First-principles data

Formula & Space group & Case & Functional & Remark & Result & experimental value \\
\hline
ThSnS3 & P21/m & - & r2SCAN & - & energy of formation -1.52 eV per atom & - \\
KBe2BO3F2 & R32 & started as C2 & rSCAN & - & calculated smallest direct gap 6.957 eV & optical gap = 8.45 eV (UV absorption edge) \\
Sc2Ni9Ga & P4/mmm & - & PBEsol & - & net moment 0.13 μB per atom & - \\
Cd5Mg2Te7 & R3m & -0.8% uniaxial strain along [0001] & PET-OMat-S (machine-learned potential) & - & volume 35.7 Å³ per atom & - \\
CaMgCd2Al2 & P-3m1 & - & PBEsol & - & volume 21.7 Å³ per atom & - \\
ordered InGaTe1.5Se1.5 & Cm & - & r2SCAN & doubtful: it includes the strain energy of another functional's geometry & energy of formation -0.52 eV per atom & - \\
SrRuTeO6 & P312 & - & r2SCAN & - & calculated band gap 0.44 eV & - \\
SrLaCd2Si2 & Pmma & - & PBEsol & - & volume 24.7 Å³ per atom & - \\
Ti3CrC4 & Cmmm & - & PBEsol & - & net moment 0.09 μB per atom & - \\
BaMgSbH & P4/nmm & - & PBEsol & - & elastic constant C13 25.38 GPa; elastic constant C33 33.27 GPa; elastic constant C44 33.09 GPa; Poisson's ratio (Hill average) 0.217; longitudinal speed of sound in a polycrystal 3.713 km/s; transverse speed of sound in a polycrystal 2.233 km/s & - \\
Cr2CdC & R3m & - & r2SCAN & - & bulk modulus 122 GPa & - \\
KSbI4 & C2/m & - & PBEsol+D3 & doubtful & mean electron mass 0.50 electron masses & - \\
SrGeP2O8 & C2/m & - & SOGGA11 & doubtful & hole mass (harmonic mean over directions) 2.241 m_e & - \\
Ni6GaAl5 & Cmmm & - & r2SCAN & - & density 6.553 g/cm³; mean distance to the nearest neighbour 2.476 Å; lattice constant a 4.064 Å; lattice constant b 12.19 Å; lattice constant c 5.696 Å; mean distance from the Ni site to its 8 nearest neighbours 2.481 Å & - \\
Cu2FeAl & Fm-3m & - & PBEsol & not the ground state & density 7.175 g/cm³; mean distance to the nearest neighbour 2.508 Å; lattice constant a 5.792 Å; mean distance from the Cu site to its 8 nearest neighbours 2.508 Å & a = 5.905 Å (polycrystal, X-ray diffraction) \\
ordered Sn0.5Ge0.5O2 & I41/amd & - & r2SCAN & - & volume 11.5 Å³ per atom & - \\
C34H20F4O2 & P-1 & at 3 GPa & r²SCAN+D3(BJ) & - & longest distance from C to its first shell of neighbours 1.448 Å; change in volume -12.64 % & - \\
ScPd6Ge2 & P-62m & - & PET-MAD-S 1.6 (machine-learned potential) & - & shear modulus (Hill average) 35.60 GPa; Young's modulus (Hill average) 98.34 GPa; elastic constant C11 192.0 GPa; elastic constant C12 141.2 GPa; elastic constant C13 108.9 GPa; elastic constant C33 159.6 GPa & - \\
V5S2 & I4/mmm & - & r²SCAN+D3(BJ) & - & energy of formation -0.66 eV per atom & - \\
Mn2FeNi2CoAl2 & P-4m2 & - & PBEsol+DMFT & - & largest lasting moment of a d shell in the paramagnet 3.191 μB; largest instantaneous moment of a d shell 3.425 μB & - \\
Nb8Sn3AuC4 & Imm2 & - & r²SCAN+SOC & - & volume 15.6 Å³ per atom & - \\
Al2Ti2O7 & C2/c & - & r2SCAN & - & lattice constant a 6.716 Å; lattice constant b 7.956 Å; lattice constant c 10.26 Å; density 3.349 g/cm³; mean distance to the nearest neighbour 1.786 Å; β of the conventional cell 108.8 ° & - \\
Na2BrI & P4/mmm & - & HSE06 & - & energy of formation -1.59 eV per atom & - \\
Mg4CdSnS6 & P2/m & - & TASK & - & mean electron mass 0.39 electron masses & - \\
ordered K0.2Na0.8Br & Immm & - & PBEsol & - & lowest optical phonon at the zone centre (negative if imaginary) 40.61 cm⁻¹; mean electronic relative permittivity 2.869; long-wavelength refractive index (mean over directions) 1.694 & - \\
Ag2ZnSc2S5 & Cm & - & PET-MAD-S 1.6 (machine-learned potential) & - & energy of formation -1.23 eV per atom & - \\
PdIn2Br4Cl2 & I4/mmm & - & WC & - & calculated band gap 0.00 eV & - \\
AgRa2ReO6 & Fm-3m & - & HSE06 & - & energy of formation -1.90 eV per atom & - \\
c-TiS2 & - & -2% biaxial strain in the (110) plane & r2SCAN & - & volume 19.1 Å³ per atom & unstrained TiS2 (C2/m): volume = 39.12 Å³/atom (diffraction) \\
UIrGa5 & P4/mmm & - & LDA & - & density of states within about 0.2 eV of the Fermi level 0.573 states/eV per atom & - \\
CH4N2O & Pnma & - & M06-HF & - & calculated smallest direct gap 12.45 eV & - \\
MnPdP & Pmmn & spins up-up-down-down & HSE06 & - & density of states within about 0.4 eV of the Fermi level 0.252 states/eV per atom; largest spin moment on one atom 2.977 μB & - \\